First-principles data

According to HSE06, SrCoPdO$_{6}$ [P-31m] (+2% uniaxial strain along [0001], other dimensions held) (remark: doubtful) has a net magnetic moment of 0.11 μB/atom.
At the r²SCAN level, Hf4MgN2O [P-6m2] shows a formation energy of -1.58 eV/atom.
At the LDA level, Mg$_{3}$AlB$_{8}$ [P6/mmm] (remark: doubtful: it includes the strain energy of another functional's geometry) shows a formation energy of -0.16 eV/atom.
When CaMoO4 (I41/a) at ambient pressure is measured, the volume is 12.98 Å³/atom (diffraction). At the r²SCAN level, scheelite-type calcium molybdate [I4$_{1}$/a] (at 6 GPa) shows a volume of 12.2 Å³/atom.